{"formula": "cubic Cu1 Hf1 Mn1 Rh1", "sg": "F-43m", "xc": "DFT-LDA", "density of states within about 0.2 eV of the Fermi level [states/eV per atom]": 0.846, "mean Fermi velocity [10⁵ m/s]": 3.562, "spin polarisation near the Fermi level [%]": -13.52, "largest spin moment on one atom [μB]": 3.299}
{"formula": "monoclinic Br3 I1 O4 Sc4", "sg": "Cm", "xc": "r2SCAN+D3(BJ)", "remark": "doubtful: the cell and its end members may not have kept one structure", "energy of mixing from ScOI and ScOBr in the C2/m structure [meV/atom]": 8.895}
{"formula": "tetragonal As1 Nb1", "sg": "I41md", "case": "+1.8% shear deformation between [100] and [001]", "xc": "revPBE0", "energy relative to the unstrained cell [meV/atom]": 0.316, "shear stress [GPa]": 1.186}
{"formula": "orthorhombic Al1 Ga1 S2 Se2 Sr1", "sg": "Ama2", "xc": "DFT (PBEsol)", "longitudinal speed of sound in a polycrystal [km/s]": 4.122, "transverse speed of sound in a polycrystal [km/s]": 2.393, "elastic Debye temperature [K]": 272.2}
{"formula": "tetragonal Al8 N1 P7", "sg": "P-4m2", "xc": "HSE06 hybrid DFT", "computed smallest direct gap [eV]": 1.711}
{"formula": "monoclinic ordered InP0.4As0.6", "sg": "C2", "xc": "SevenNet-0 (machine-learned potential)", "volume [Å³ per atom]": 28}
{"formula": "tetragonal Al1 Nb1 W2", "sg": "P42/mmc", "xc": "SCAN", "remark": "doubtful", "density of states within about 0.2 eV of the Fermi level [states/eV per atom]": 0.526}
{"formula": "4H-SnS2", "case": "-3.6% axial strain along [11-20] at fixed cross-section", "xc": "HSEsol", "computed band gap [eV]": 1.8, "observed": "unstrained SnS2 (4-layer polytype, P63mc): band gap 2.22 eV (optical absorption)"}
{"formula": "orthorhombic Al2 As2 Bi3 In3", "sg": "Imm2", "xc": "DFT-LDA", "bulk modulus [GPa]": 49}
{"formula": "LiZrIrSn", "sg": "F-43m", "xc": "AM05", "static dielectric constant": 27}
{"formula": "rhombohedral As2 Ga6 In1 P5", "sg": "R3m", "case": "-1.5% uniaxial deformation along [11-20]", "xc": "PET-OMat-S (machine-learned potential)", "remark": "without LO-TO splitting", "highest zone-center phonon [cm⁻¹]": 364}
{"formula": "Ti3Mo2Rh", "sg": "P4/mmm", "xc": "HSE06 hybrid DFT", "lowest optical phonon at the zone centre (negative if imaginary) [cm⁻¹]": 71.28}
{"formula": "cubic Mg1 Pt1 Si1", "sg": "F-43m", "xc": "PBEsol+SOC", "lowest optical phonon at the zone centre (negative if imaginary) [cm⁻¹]": 207.3}
{"formula": "orthorhombic Hf1 Sr2 Te4", "sg": "Pbam", "xc": "AM05", "electron effective mass [electron masses]": 0.40}
{"formula": "cubic Ca1 Zn1", "sg": "Pm-3m", "xc": "HSE06 hybrid DFT", "computed band gap [eV]": 0.0}
{"formula": "zinc-blende BeSe", "case": "under biaxial strain of +1.2% in the (111) plane", "xc": "evGW0@r2SCAN", "computed band gap [eV]": 4.1, "observed": "unstrained BeSe (F-43m): band gap 4.2 eV"}
{"formula": "trigonal Cd5 Mg1 Se4 Te2", "sg": "P31m", "xc": "HSE06 hybrid DFT", "computed band gap [eV]": 1.6}
{"formula": "SiGeO4", "sg": "Cc", "xc": "HSE06+BSE", "binding energy of the lowest direct exciton [eV]": 1.371, "refractive index at 589 nm with excitons": 1.618}
{"formula": "rhombohedral ordered In0.8Al0.2N", "sg": "R3m", "case": "-4.5% uniaxial deformation along [1-100]", "xc": "optPBE-vdW", "remark": "without LO-TO splitting", "highest zone-center phonon [cm⁻¹]": 730}
{"formula": "orthorhombic Au1 Hg1 Pd4 Zr2", "sg": "Cmmm", "xc": "LDA (VWN)", "density of states within about 0.4 eV of the Fermi level [states/eV per atom]": 0.483}
{"formula": "hexagonal Ag2 Ti1", "sg": "P6/mmm", "xc": "PET-OMAD-S (machine-learned potential)", "volume [Å³ per atom]": 17}
{"formula": "hexagonal C2 Ge1 Nb4 Sb1", "sg": "P-6m2", "xc": "HSE06 hybrid DFT", "computed band gap [eV]": 0.0}
{"formula": "CaGa3Al", "sg": "I4mm", "xc": "r2SCAN meta-GGA", "density of states within about 0.2 eV of the Fermi level [states/eV per atom]": 0.175, "Drude plasma energy (mean over directions) [eV]": 4.745, "Drude plasma energy (in the basal plane) [eV]": 5.481, "Drude plasma energy (along c) [eV]": 2.730, "resistivity times mean free path, ρλ (mean over directions) [10⁻¹⁶ Ω m²]": 23.46, "resistivity times mean free path, ρλ (in the basal plane) [10⁻¹⁶ Ω m²]": 18.07}
{"formula": "rhombohedral Mg2 Mn3 S1 Te4", "sg": "R3m", "xc": "SevenNet-l3i5 (machine-learned potential)", "remark": "not the ground state", "lowest optical phonon at the zone centre (negative if imaginary) [cm⁻¹]": 25.60}
{"formula": "rhombohedral Cl3 Si1", "sg": "R-3", "xc": "HISS", "computed smallest direct gap [eV]": 7.190}
{"formula": "ScPd2Ga", "sg": "P63/mmc", "xc": "DFT (PBEsol)", "elastic constant C33 [GPa]": 194.7, "elastic constant C44 [GPa]": 30.45, "Poisson's ratio (Hill average)": 0.375, "longitudinal speed of sound in a polycrystal [km/s]": 4.784, "transverse speed of sound in a polycrystal [km/s]": 2.140, "elastic Debye temperature [K]": 281.6}
{"formula": "orthorhombic S5 Sb2", "sg": "Fdd2", "xc": "BLYP", "formation energy [eV per atom]": -0.2}
{"formula": "K3RbCl4F4", "sg": "Amm2", "xc": "WC", "remark": "doubtful: it includes the strain energy of another functional's geometry", "formation energy [eV per atom]": -2.0}
{"formula": "rhombohedral Ba1 O8 S2 Sr1", "sg": "R-3", "case": "fixed BaSrSe2O8 cell", "xc": "r2SCAN meta-GGA", "lowest optical phonon at the zone centre (negative if imaginary) [cm⁻¹]": 50.36, "mean electronic relative permittivity": 2.487, "long-wavelength refractive index (mean over directions)": 1.577, "birefringence (extraordinary less ordinary index)": -0.025}
{"formula": "tetragonal Ir2 Pd1 Zr1", "sg": "P4/mmm", "case": "fixed ZrIr2Ni cell", "xc": "BEEF-vdW", "density of states within about 0.2 eV of the Fermi level [states/eV per atom]": 0.665, "mean Fermi velocity [10⁵ m/s]": 4.836, "Drude plasma energy (mean over directions) [eV]": 5.674, "Drude plasma energy (in the basal plane) [eV]": 5.920, "Drude plasma energy (along c) [eV]": 5.145, "resistivity times mean free path, ρλ (mean over directions) [10⁻¹⁶ Ω m²]": 8.854}
{"formula": "cubic Mn4 Nb1 Pb1", "sg": "F-43m", "xc": "DFT (PBEsol)", "lowest optical phonon at the zone centre (negative if imaginary) [cm⁻¹]": 115.1}
{"formula": "monoclinic As1 Ge2 Mg2 P3", "sg": "C2", "xc": "MACE-MPA-0 (machine-learned potential)", "shear modulus (Hill average) [GPa]": 22.93, "Young's modulus (Hill average) [GPa]": 61.89, "highest zone-centre vibration of the computed cell [cm⁻¹]": 345.3, "energy of mixing from MgGeP2 and MgGeAs2 in the I-42d structure [meV/atom]": -0.092, "Poisson's ratio (Hill average)": 0.349, "longitudinal speed of sound in a polycrystal [km/s]": 5.511}